DFT results

compound  space group  case  method  remark  theoretical smallest direct gap [eV]  experiment
orthorhombic SnSiO4  Cmmm, No. 65  +2% isotropic strain within the (010) plane  DFT-PBE  -  1.407  -
AlGa2P3  I-4m2  +3% biaxial strain in the (001) plane  HSE06@PBE  -  2.011  -
monoclinic NbTaO5  Pm, No. 6  under 8 GPa  DFT (LDA)  -  3.150  -
orthorhombic GeSiO4  Cmmm, No. 65  with the lattice vectors of ZrSiO4  hybrid DFT (HSE06)  -  2.335  -
tetragonal SrCaO4  I422, No. 97  uniaxially strained by -1.5% along [001]  DFT (r2SCAN)  -  3.702  -
rhombohedral B2NP  R3m, No. 160  +1.5% (0001) biaxial strain, out-of-plane dimension fixed  GW (G0W0 from PBE)  -  2.292  -
trigonal In4Te2SeS  P3m1, No. 156  -  PBE+rVV10L  doubtful: the gap is so narrow that the bands may be crossed or inverted  0.156  -
2H-copper(I) gallium oxide  -  -  GW (G0W0 from PBEsol)  -  2.753  CuGaO2 (Pna21): band gap 1.47 eV (powder, diffuse reflectance absorption edge)
Al8Te4Se3S  P3m1  on the lattice of Ga8Te4Se3S  r²SCAN+rVV10  -  1.443  -
orthorhombic hafnium germanate  Cmmm, No. 65  with the lattice vectors of HfSnO4  HSE06@PBE  -  2.215  -
hexagonal SiAs2O7  P6_3/m, No. 176  -  HSE06@PBE  -  4.833  -
In2TeSe  R3m  -  HSE06@PBE  doubtful: the gap is so narrow that the bands may be crossed or inverted  0.165  -